Simulation summary

With r2SCAN, we obtain for In3Ga3P5As [P3m1] (-1% uniaxial strain along [1-100]) a length of lattice vector a of 4.013 Å, a c-axis lattice parameter of 19.89 Å, a theoretical density of 4.661 g/cc, a nearest-neighbor distance averaged over all atoms of 2.421 Å, a minimum distance from P to its nearest neighbors of 2.351 Å and a maximum distance from P to its first-shell neighbors of 2.555 Å.
Calculations on AlSBr [No. 11] with HSE06+D3 yield a length of lattice vector a of 5.787 Å, a b of 3.686 Å, a c-axis lattice parameter of 7.915 Å, a theoretical density of 2.733 g/cc, a nearest-neighbor distance averaged over all atoms of 2.254 Å and a lattice angle β of the conventional cell of 90.50 degrees.
Calculations on CmSi₂ [No. 141] with PBEsol yield a length of lattice vector a of 3.968 Å, a c-axis lattice parameter of 13.99 Å, a theoretical density of 9.142 g/cc and a nearest-neighbor distance averaged over all atoms of 2.552 Å.
Calculations on C2Cl16Si6 [P-1] with HSE06+D3 yield a length of lattice vector a of 8.656 Å, a b of 9.121 Å, a c-axis lattice parameter of 9.259 Å, a theoretical density of 2.010 g/cc, a nearest-neighbor distance averaged over all atoms of 1.987 Å and a minimum distance from Si to its nearest neighbors of 1.910 Å.
With r2SCAN+D3(BJ), we obtain for SbGaSe₂Te [No. 160] a length of lattice vector a of 3.943 Å, a c-axis lattice parameter of 57.64 Å, a theoretical density of 6.124 g/cc, a nearest-neighbor distance averaged over all atoms of 2.764 Å, a minimum distance from Te to its nearest neighbors of 2.670 Å and a maximum distance from Te to its first-shell neighbors of 2.922 Å.
Calculations on p-chloranil (C₆Cl₄O₂) with HSE06+D3 yield a length of lattice vector a of 8.689 Å, a b of 5.843 Å, a c-axis lattice parameter of 8.722 Å, a theoretical density of 1.917 g/cc, a nearest-neighbor distance averaged over all atoms of 1.413 Å and a lattice angle β of the conventional cell of 105.9 degrees. When it is measured, a = 8.575, b = 5.69, c = 8.7 Å (single crystal, 100 K, single-crystal X-ray diffraction, on the paper's own axes).
With r2SCAN, we obtain for CaYAg₂Ga₄ [No. 38] (-4.5% [100] uniaxial strain) a length of lattice vector a of 6.334 Å, a b of 4.625 Å, a c-axis lattice parameter of 10.47 Å, a theoretical density of 6.752 g/cc, a nearest-neighbor distance averaged over all atoms of 2.685 Å and a minimum distance from Y to its nearest neighbors of 3.001 Å.
With r2SCAN+D3(BJ), we obtain for C5H9NO3S [P1] a length of lattice vector a of 4.994 Å, a b of 5.711 Å, a c-axis lattice parameter of 6.380 Å, a theoretical density of 1.581 g/cc, a nearest-neighbor distance averaged over all atoms of 1.134 Å and a minimum distance from O to its nearest neighbors of 1.040 Å. In the lab, C5H9NO3S (P1) shows a = 5.076, b = 5.858, c = 6.504 Å (250 K, X-ray diffraction, on the paper's own axes).